Simulation summary

PtPd3Ge4 [No. 6]
functional: PBEsol
atomic volume: 15.9 Å³/atom

orthorhombic La2TiO5
functional: SevenNet-0 (machine-learned potential)
atomic volume: 15.7 Å³/atom
observed: volume 15.32 Å³/atom (diffraction)

B2 MnAu [No. 221], (111) biaxial strain, ε = +1.5%
functional: SevenNet-l3i5 (machine-learned potential)
atomic volume: 17.1 Å³/atom

zinc-blende Si0.5Ge0.5
functional: LDA
atomic volume: 21.2 Å³/atom

BAl3As4 [No. 215]
functional: PET-OMat-S (machine-learned potential)
atomic volume: 21.0 Å³/atom

ordered AlP0.625As0.375 [No. 6]
functional: GFN1-xTB (tight binding)
atomic volume: 21.4 Å³/atom

RuIr [No. 187], (10-10) biaxial strain, ε = +0.5%
functional: PET-OMat-S (machine-learned potential)
atomic volume: 14.2 Å³/atom

Co3Pd [No. 44], nonmagnetic calculation
functional: PBEsol
atomic volume: 11.3 Å³/atom

Ga2AlN3 [P3m1], +2.4% uniaxial strain along [0001]
functional: PBEsol
atomic volume: 11.2 Å³/atom

Ru3Ni [No. 71]
functional: PBEsol
atomic volume: 12.8 Å³/atom

AgNS2 [No. 44], P = 2 GPa
functional: PBE+D3(BJ)
atomic volume: 16.4 Å³/atom

Ba2Mn2Sb3Bi [No. 107], (001) biaxial strain, ε = -3%
functional: PET-OMat-S (machine-learned potential)
atomic volume: 30.4 Å³/atom

ordered ReSe1.25Te0.75 [No. 156]
functional: PBE+D3(BJ)
atomic volume: 20.9 Å³/atom

TaAl2 [No. 180]
functional: EAM (force field)
atomic volume: 17.4 Å³/atom

ordered Zr0.5Ti0.5Se2 [No. 115], P = 4.5 GPa
functional: PET-MAD-S 1.6 (machine-learned potential)
atomic volume: 22.1 Å³/atom
observed: Zr0.5Ti0.5Se2 (P2/m) at ambient pressure: volume 23.13 Å³/atom (diffraction)

tantalum tetratelluride [No. 124], (001) biaxial strain, ε = -3.6%
functional: PET-MAD-S 1.6 (machine-learned potential)
atomic volume: 28.2 Å³/atom
observed: unstrained TaTe4 (P4cc): volume 28.89 Å³/atom (diffraction)